Simulation summary

N2OS3 (No. 9) by optB86b-vdW => formation energy per atom 0.07 eV atom⁻¹
B2HgO6Sn (No. 148) by r²SCANh, of the electrons alone, at long wavelengths => double refraction 0.109, refr. index 1.891
K2GeTe4 (P21/c) by HSE06 => calculated band gap 1.92 eV
Cd2OZr4 (No. 12) by r2SCAN => V/N 19.4 A^3/atom
Hf3N4Zr2 (No. 12) by r2SCAN => V/N 13.1 A^3/atom
TeBrO3F5 (P21/c) by perturbation theory for the dielectric response (r²SCAN) => ε∞ (polaron model input) 2.47
InSe4Zn2 (114) (No. 82) by r²SCAN+rVV10 => γ_surf 0.32 J/m²
lithium chromium pyrophosphate (LiCrP2O7) (No. 5) by r²SCAN+U => K0 139 GPa
Fe9Lu2Tm (No. 166) by r2SCAN (remark: 4f moments left out) => largest atom-resolved magnetic moment 2.66 Bohr magnetons, magnetisation μ0M 1.25 T, absolute value of the spin polarization at EF 50 %, energy of the lowest non-ferromagnetic order relative to the ferromagnetic state 53 meV per magnetic atom
Cs6KPt (No. 15) by anisotropic Eliashberg theory in r²SCAN => r2SCAN superconducting critical temperature from the anisotropic Eliashberg equations 0.0 K
3R-MoS2 (R3m) by r²SCAN with independent particles and HSE06's gap, at long wavelengths => zero-frequency birefringence at the independent-particle level 0.800, n(0) (IPA) 3.47 [measured: refractive index = 4.6 (3-layer polytype, at 760 nm, in the basal plane, s-SNOM imaging of waveguide modes); MoS2 (layered, uniaxial, P63/mmc): size of the birefringence = 1.34 (at 1550 nm, optically negative, spectroscopic ellipsometry)]
O10SnTi4 (No. 2) by r2SCAN => K0 196 GPa